Formula  Symmetry  Case  experiment  Functional  Remark  Result
Rh2ThSi2  I4/mmm  -  -  r2SCAN  without LO-TO splitting  maximum zone-center phonon frequency (no LO-TO splitting) 398 cm^-1
Sr2NbTiO6  P4/mmm  at 4 GPa  -  WC  -  mean density of states in a window of roughly ±0.2 eV centred on EF 0.182 states/eV per atom
MnSiS3  -  isolated sheet  -  rev-vdW-DF2  -  magnetic moment per atom 0.47 μB per atom
NiPdGe2  Pmn2_1  -2.4% biaxial strain in the (010) plane  -  optB86b-vdW  -  mean density of states in a window of roughly ±0.2 eV centred on EF 0.277 states/eV per atom; strain-induced change in total energy 7.029 meV/atom; mean in-plane normal stress in the tension-positive convention -3.144 GPa
NiSi2 (nickel disilicide)  Fm-3m  -  -  GFN1-xTB (tight binding)  without LO-TO splitting  maximum zone-center phonon frequency (no LO-TO splitting) 186 cm^-1
Ag6SiMoO8  R3  -  -  PBE  doubtful  mean clamped-ion dielectric constant 5.049; n_avg (long-wavelength limit, mean over directions) 2.247
α-calcium fluoride  -  -1% biaxial strain in the (001) plane  unstrained CaF2 (Fm-3m): optical gap = 11.11 eV (single crystal, synchrotron normal-incidence reflectance)  PBEsol  -  computed energy band gap 6.97 eV
AlInPAs  P3m1  -0.8% biaxial strain in the (0001) plane  -  PBE  -  computed minimum direct band gap 0.628 eV
AlGa2InP4  Cm  +1% biaxial strain in the (010) plane  -  PBE  -  atomic volume 22.5 Å^3/atom
anduoite (ruthenium diarsenide)  -  +0.5% uniaxial strain along [010]  unstrained RuAs2 (Pnnm): volume = 16.61 Å³/atom (diffraction)  PBEsol  -  atomic volume 16.6 Å^3/atom
Mo3WN4  P3m1  P3m1 order with 12% unlike pairs  -  PET-OMat-S (machine-learned potential)  -  lowest zone-centre optic mode frequency (negative when imaginary) 56.97 cm^-1
PtSn2Se6  P-3m1  at 4.5 GPa  -  rev-vdW-DF2  -  computed energy band gap 0.00 eV
MoTaC2  P4/mmm  -  -  optB86b-vdW  -  elastic constant C13 135.4 GPa; elastic constant C33 699.2 GPa; elastic constant C44 157.9 GPa; Poisson's ratio (Hill) 0.250; longitudinal sound speed in the polycrystalline material 7.219 km s⁻¹; aggregate shear-wave velocity VS 4.167 km s⁻¹
Hf3GeO8  P-43m  +2% biaxial strain in the (111) plane, other dimensions held  -  PBE  doubtful  hole effective mass (harmonic mean over directions) 1.880 m_0
L10 FePt  P4/mmm  -  volume = 13.80 Å³/atom (diffraction)  PBE  -  atomic volume 14.1 Å^3/atom
Cd3Cu3VTi  P4mm  -  -  SevenNet-0 (machine-learned potential)  doubtful: it relaxed to a cell whose proportions differ from the given one's by over 8%  lowest zone-centre optic mode frequency (negative when imaginary) 60.21 cm^-1
AgMo  Cmmm  +2.4% biaxial strain in the (010) plane  -  PBEsol  -  atomic volume 15.9 Å^3/atom
Mo3WSe2Te6  Pm  -1% biaxial strain in the (001) plane  -  rev-vdW-DF2  -  computed minimum direct band gap 0.797 eV
HfSiO4 (hafnium silicate)  I4_1/amd  +4.5% shear strain between [110] and [001]  unstrained HfSiO4 (phase not stated): electronic permittivity = 3.8  PBEsol  -  lowest zone-centre optic mode frequency (negative when imaginary) 133.8 cm^-1; mean clamped-ion dielectric constant 3.974; n_avg (long-wavelength limit, mean over directions) 1.993
Pt3PdSi2  Amm2  +2% biaxial strain in the (010) plane  -  MACE-MPA-0 (machine-learned potential)  -  atomic volume 14.9 Å^3/atom
ScInN2  P3m1  -  -  PBEsol  -  conduction-band effective mass 0.20 m_0
AlBN2  P3m1  -  -  vdW-DF  -  formation energy from the elements -1.20 eV atom⁻¹
Pb3GeSn2  Cm  -  -  LAK  -  atomic volume 39.5 Å^3/atom
ZrO2 (zirconia)  P4_2/nmc  -  band gap = 5.8 eV (tetragonal)  GW (G₀W₀@LDA)  -  computed energy band gap 5.76 eV